B3LYP predicts that Ag4SiGeS2Te4 (Cm) (1 + 1 superlattice) has a calculated band gap of 1.19 eV.

GW (G₀W₀@r²SCAN) predicts that InBr (Fm-3m, #225) has a calculated band gap of 1.92 eV. Experimentally, InBr (Cmcm) has a band gap of 2.13 eV (single crystal, 2 K, wavelength-modulated absorption).

DFT-PBEsol predicts that rutile RuO<sub>2</sub> has a calculated band gap of 0.00 eV. Experimentally, RuO2 (P42/mnm) has a band gap of 0 eV (rutile, metallic, no gap).

HISS predicts that HfFeZn<sub>2</sub>Ag<sub>2</sub> (Imm2, #44) (1 + 1 superlattice) has a calculated band gap of 0.00 eV.

hybrid DFT (HSE06) predicts that Ge2SnPbC2 (Pmm2) (2 + 2 superlattice) has a calculated band gap of 0.00 eV.

hybrid DFT (HSE06) gives zinc-blende GeC (F-43m, #216) a calculated band gap of 2.38 eV.

M11-L predicts that CsCl-type RhAl has a calculated band gap of 0.00 eV.

MN15-L predicts that ordered Ta<sub>0.5</sub>Nb<sub>0.5</sub>S<sub>2</sub> (P-3m1, #164) (2 + 2 superlattice) has a calculated band gap of 0.00 eV.

r²SCANh predicts that CsRbH2Te2 (Pm) (1 + 1 superlattice) has a calculated band gap of 3.43 eV.

N12-SX gives CuHg<sub>2</sub>GaS<sub>4</sub> (I-42m, #121) a calculated band gap of 1.08 eV.

hybrid DFT (HSE06) predicts that NbMoNi6 (P-6m2) (1 + 1 superlattice) has a calculated band gap of 0.00 eV.

hybrid DFT (HSE06) gives Fe<sub>4</sub>Pt<sub>6</sub>CoNi (P4/mmm, #123) (1 + 1 superlattice) a calculated band gap of 0.00 eV.

hybrid DFT (HSE06) gives ZrMoMgC (P6<sub>3</sub>mc, #186) a calculated band gap of 0.00 eV.

PBEsol+DMFT gives SrNiSn (C2/m) a calculated band gap of 0.00 eV.

hybrid DFT (HSE06) predicts that AgInSe<sub>2</sub> (Pmn2<sub>1</sub>, #31) has a calculated band gap of 0.00 eV. Measurements on AgInSe2 (chalcopyrite, I-42d) find a band gap of 1.22 eV (13 K, optical absorption).

hybrid DFT (HSE06) gives ScRuGa (Imma, #74) a calculated band gap of 0.00 eV.

B1WC gives CuCNS (P63mc) a calculated band gap of 3.47 eV. As measured, CuCNS (P63mc) has a band gap of 3.6 eV.

DFT (r2SCAN) predicts that RbTlK<sub>2</sub>Cd<sub>2</sub>O<sub>4</sub> (P4mm, #99) (1 + 1 superlattice) has a calculated band gap of 0.79 eV.

PBEsol+DMFT gives MnCo<sub>2</sub>Ga<sub>4</sub> (P4/mmm, #123) a calculated band gap of 0.00 eV.

hybrid DFT (HSE06) gives YTaO<sub>4</sub> (Cmc2<sub>1</sub>, #36) a calculated band gap of 5.13 eV. When YTaO4 (P2/c) is measured, the band gap is 5.1 eV (powder, absorption edge and luminescence excitation).

hybrid DFT (HSE06) predicts that wurtzite AlN (P6<sub>3</sub>mc, #186) has a calculated band gap of 5.65 eV. Experiment gives AlN (P63mc) a band gap of 6.2 eV (adamantine, 300 K).

PBEsol+U+SOC predicts that PbFCl-type NdSF has a calculated band gap of 0.76 eV. In the lab, NdSF (P4/nmm) shows an optical gap of 2.6 eV (tetragonal, PbFCl type, diffuse reflectance).

hybrid DFT (HSE06) predicts that CuHg<sub>2</sub>BSe<sub>2</sub>S<sub>2</sub> (P-4, #81) (2 + 2 superlattice) has a calculated band gap of 0.98 eV.

HSE12s predicts that ordered Zr<sub>2</sub>Se<sub>0.5</sub>S<sub>0.5</sub> (C2/m, #12) has a calculated band gap of 0.00 eV.

DFT (r2SCAN) gives In<sub>2</sub>Al<sub>2</sub>PNSb<sub>2</sub> (P-4m2, #115) (2 + 2 superlattice) a calculated band gap of 0.00 eV.

DFT (LDA) gives Ti<sub>2</sub>SnP (P6<sub>3</sub>/mmc, #194) a calculated band gap of 0.00 eV.

HISS+SOC predicts that LaCoGe<sub>2</sub>Si (I4mm, #107) has a calculated band gap of 0.00 eV.

DFT (LDA) gives Fe<sub>2</sub>NiAl (F-43m, #216) a calculated band gap of 0.00 eV.

DFT (r2SCAN) predicts that LaCuAuGe<sub>2</sub> (I-4m2, #119) has a calculated band gap of 0.00 eV.

hybrid DFT (HSE06) predicts that Sc2HfIn (P4/mmm) has a calculated band gap of 0.00 eV.

HSE12s gives a two-dimensional structure of CaTlSCl (two layers, turned 180°, Tl over S) a calculated band gap of 1.36 eV.

DFT (r2SCAN) gives Pt<sub>2</sub>Ag<sub>5</sub>Au<sub>5</sub> (Pmma, #51) (2 + 2 superlattice) a calculated band gap of 0.00 eV.